Simulation summary

When 10H-SiC (P3m1) is calculated with DFT-LDA, the volume is 10.1 Å³/atom. Measurements on it find a volume of 10.34 Å³/atom (diffraction). When WLiRbO4 (I-4) (ε_[001] = -2.4%, uniaxial) is calculated with DFT-LDA, the volume is 16.8 Å³/atom. When CuAgSr2S4 (C2/m) is calculated with hybrid DFT (HSE06), the calculated smallest direct gap is 1.269 eV. We ran SCAN on ScZr2Si (I-4m2) (on the lattice of ScZr2Al) and found that its calculated band gap is 0.00 eV. When Ni2LuMgP2 (P-3m1) is calculated with SevenNet-l3i5 (machine-learned potential), the elastic constant C44 is 33.37 GPa, the Poisson's ratio (Hill average) is 0.326, the longitudinal speed of sound in a polycrystal is 4.848 km/s, the transverse speed of sound in a polycrystal is 2.466 km/s and the elastic Debye temperature is 329.6 K. We ran DFT (PBEsol) on Pd2B (Pnnm) (uniaxial ε_[001] = +2%, ε⊥ = 0) (remark: without LO-TO splitting) and found that its top optical phonon is 569 cm-1. When Al2Fe2ReCr3 (Fmmm) is calculated with optB88-vdW (remark: doubtful: it includes the strain energy of another functional's geometry), the energy of mixing from Cr2FeAl and Re2FeAl in the Pmmm structure is -22.49 meV/atom. We ran rev-vdW-DF2 on AlNb2TiC3 (R3m) and found that its density of states within about 0.2 eV of the Fermi level is 0.631 states/eV per atom. We ran hybrid DFT (HSE06) on Cd2OTe (I-42d) (-1.5% biaxial strain in the (001) plane) and found that its volume is 23.6 Å³/atom. When W2SiP (P4mm) is calculated with HSE12s, the density of states within about 0.2 eV of the Fermi level is 0.241 states/eV per atom and the mean Fermi velocity is 7.071 10⁵ m/s. When MgLa2GeO6 (R-3) is calculated with SevenNet-l3i5 (machine-learned potential), the volume is 12.1 Å³/atom. When SrClI (P4/nmm) (lattice parameters set to SrBrI values) is calculated with PBEsol+SOC, the calculated band gap is 3.26 eV.